Formula  Space group  Method  Result  measured
CuBeGaTe3  C222_1  HSE  calculated direct band gap 1.74 eV; theoretical density 5.64 g/cm3; energy relative to competing phases 20 meV per atom  -
K2PdH4  I4/mmm  HSE  calculated direct band gap 3.92 eV  -
Cu4GeS4  P2_1/c  HSE  calculated direct band gap 1.53 eV  -
Pb2SnClF5  Cm  HSE  calculated direct band gap 4.28 eV  -
LiHCl2  Pmn2_1  HSE  calculated direct band gap 7.03 eV; theoretical density 1.65 g/cm3  -
BPO3F2  Cc  HSE  calculated direct band gap 9.00 eV  -
CsTaO2F2  P-62m  HSE  calculated direct band gap 5.55 eV  -
KSbBr4  Pnna  HSE  calculated direct band gap 3.65 eV  -
Lu2Cu2HgSe5  R3m  HSE  calculated direct band gap 1.42 eV; theoretical density 7.38 g/cm3; energy relative to competing phases 27 meV per atom  -
Tl3(SO4)F  P-43m  HSE  calculated direct band gap 4.22 eV  -
Pd3V2S8  Pbam  HSE  calculated direct band gap 1.13 eV  -
ThSi4O10  P4/ncc  r²SCAN  calculated direct band gap 5.55 eV  -
Nb2O2Br3Cl  P1  HSE  calculated direct band gap 1.97 eV  -
BaIn2Po4  I-4  HSE  calculated direct band gap 1.23 eV  -
Na3(BF4)F2  I-4  HSE  calculated direct band gap 8.16 eV  -
PbMgSb2I4  P3m1  r2SCAN+rVV10  calculated direct band gap 1.22 eV  -
pyroxene CaZnGe2O6  -  HSE  calculated direct band gap 4.70 eV; theoretical density 4.76 g/cm3; energy relative to competing phases 18 meV per atom  -
NaZnInTe3  Cc  r²SCAN  calculated direct band gap 1.27 eV  -
Ba3GeO  R-3c  HSE  calculated direct band gap 0.42 eV  Ba3GeO (Pnma): optical gap 0.58 eV (at an unstated temperature, by diffuse reflectance, on a polycrystal)
IrSbS  Pmn2_1  HSE  calculated direct band gap 1.76 eV  -
GaSbO4 (gallium antimonate)  Cmmm  HSE  calculated direct band gap 3.12 eV  -
SrPtS  Cmc2_1  HSE  calculated direct band gap 1.79 eV  -
SbOCl (antimony(III) oxychloride)  C2/m  HSE  calculated direct band gap 3.55 eV  -
CaNH  Pnma  r²SCAN  calculated direct band gap 2.64 eV  -